Computed values

According to SCAN, Mg2Hg3STe4 (space group Cm, no. 8) (remark: doubtful: it includes the strain energy of another functional's geometry) has an energy of formation of -0.52 eV per atom.
According to r²SCAN, Au3Ag2In2Si3 (space group Pm, no. 6) has an energy of formation of 0.16 eV per atom.
According to PBEsol, ordered W0.5Mo0.5Co3 (space group P-6m2, no. 187) (+3.6% shear, axes [1-100] and [0001]) has a calculated band gap of 0.00 eV.
At the PBEsol level, CdSnPAs (space group R3m, no. 160) (remark: doubtful) shows a density of states within about 0.2 eV of the Fermi level of 0.092 states/eV per atom.
At the MACE-MPA-0 (machine-learned potential) level, Ge2BiTaO6 (space group Amm2) shows an energy of formation of -1.82 eV per atom.
According to PBE, Sr3MgNb2O9 (space group P-3m1) (+1% uniaxial strain along [11-20]) has an energy relative to the unstrained cell of 0.837 meV/atom and a uniaxial stress, positive in tension of 1.993 GPa.
At the PBE level, tetragonal cesium superoxide (at p = 1 GPa) shows a change in volume of -4.839 %.
According to PET-MAD-S 1.6 (machine-learned potential), Hg5Se4Te (space group I-4m2) has a volume of 30.9 Å³ per atom.
According to RPBE, L12 TaCo3 (ε_biax = +3% in the (111) plane) has a density of states within about 0.2 eV of the Fermi level of 1.000 states/eV per atom and a mean Fermi velocity of 2.443 10⁵ m/s.
Experimentally, unstrained Na2IrO3 (C2/m) has an ordered moment of 0.22 μB (single crystal, for Ir, single-crystal neutron diffraction). At the PBE level, Na2IrO3 (sodium iridate) (space group C2/m, no. 12) (ε_biax = -4.5% in the (001) plane) shows a density of states within about 0.4 eV of the Fermi level of 0.473 states/eV per atom, a spin polarisation near the Fermi level of -46.16 %, a largest spin moment on one atom of 0.642 μB, an energy relative to the unstrained cell of 30.93 meV/atom and a mean in-plane stress, positive in tension of -8.954 GPa.
At the PBEsol level, GaAlSb2 (space group R3m) (+1.2% biaxial strain in the (0001) plane) (remark: without LO-TO splitting) shows a top optical phonon of 313 cm⁻¹.
According to AM05, La3Sn4 (space group Cmcm, no. 63) (uniaxial [010] strain of -2.25%) has a density of states within about 0.4 eV of the Fermi level of 0.535 states/eV per atom.
At the r²SCAN level, AuAg2Cd (space group Fm-3m, no. 225) (remark: without LO-TO splitting) shows a top optical phonon of 139 cm⁻¹.
At the PET-OMAD-S+D3(BJ) (machine-learned potential) level, Ge5SiN8 (space group I-4) shows a lowest optical phonon at the zone centre (negative if imaginary) of 148.5 cm⁻¹.
At the PBE+D3(BJ) level, Mo3SnS5Se3 (space group P3m1, no. 156) shows an energy of formation of -0.64 eV per atom.
At the PBEsol level, Mg2Cd3S4Te (space group I-4m2) (remark: without LO-TO splitting) shows a top optical phonon of 356 cm⁻¹.
At the r²SCAN level, CdSn2ZnO4 (space group Pmm2, no. 25) (at p = 9 GPa) shows a density of states within about 0.2 eV of the Fermi level of 0.100 states/eV per atom.
At the PBEsol level, PbBrI (space group P3m1, no. 156) (ε_biax = +0.8% in the (0001) plane) shows a calculated smallest direct gap of 2.271 eV.
According to HSE06@PBE, a nanosheet of WTe2 (tungsten telluride) has a calculated smallest direct gap of 1.428 eV.
At the r²SCAN level, ordered PbGe0.5Si2.5 (space group Cm, no. 8) (uniaxial [010] strain of -1%) shows a lattice constant a of 8.175 Å, a lattice constant b of 8.188 Å, a lattice constant c of 5.856 Å, a density of 5.316 g/cm³, a mean distance to the nearest neighbour of 2.463 Å and a shortest distance from Si to its first shell of neighbours of 2.404 Å.
In experiments on unstrained SiC (4H, P63mc), the band gap is 3.23 eV (indirect). At the PBEsol level, 27R-SiC (space group R3m) (+1% uniaxial strain along [1-100]) shows a calculated band gap of 1.83 eV.
According to PBEsol, Na3YBr6 (sodium yttrium bromide) (space group Fm-3m, no. 225) has an energy of formation of -1.68 eV per atom.
According to PBEsol, Li2TaNbO6 (space group R3) (+2% biaxial strain in the (0001) plane, other dimensions held) has a hole mass (harmonic mean over directions) of 1.991 m_e, an energy relative to the unstrained cell of 5.968 meV/atom and a mean in-plane stress, positive in tension of 4.867 GPa.
According to LDA, a nanosheet of AlBSb2 has a mean in-plane Young's modulus of the sheet of 60.93 N/m.
At the PBEsol level, CoAgAl (space group P3m1, no. 156) shows a net moment of 0.33 μB per atom.
At the r²SCAN level, Au9HgSn2 (space group C2, no. 5) (ε_biax = +2% in the (001) plane) shows a lattice constant a of 9.267 Å, a lattice constant b of 5.324 Å, a lattice constant c of 9.714 Å, a density of 16.02 g/cm³, a mean distance to the nearest neighbour of 2.857 Å and a shortest distance from Sn to its first shell of neighbours of 2.850 Å.
According to PET-MAD-S 1.6 (machine-learned potential), GaAl2N3 (space group Cm, no. 8) (ordered, space group Cm, 44% unlike pairs) has an energy relative to the Cm order with 50% unlike pairs of 1.108 meV/atom.
According to PBE, Sr2HfPbO6 (space group Fm-3m, no. 225) has an energy of formation of -2.47 eV per atom.
According to GFN1-xTB (tight binding), WSSe (space group P-6m2) (-0.8% biaxial strain in the (0001) plane) has an energy relative to the unstrained cell of 1.616 meV/atom and a mean in-plane stress, positive in tension of -1.828 GPa.
At the PBE level, Ba2LaRuO6 (space group R-3) (at 5 GPa) shows a lattice constant a of 6.059 Å, a lattice constant c of 14.58 Å, a density of 6.564 g/cm³, a mean distance to the nearest neighbour of 2.158 Å and a shortest distance from Ru to another atom of 1.961 Å.
In the lab, unstrained WB (I41/amd) shows a band gap of 0 eV (a metal, no gap). According to PBEsol, MoB-type tungsten monoboride (under biaxial strain of +1.6% in the (001) plane, other dimensions fixed) has a calculated band gap of 0.00 eV.
According to optB88-vdW, cubic potassium antimonide (space group Fm-3m, no. 225) has a lowest optical phonon at the zone centre (negative if imaginary) of 66.41 cm⁻¹.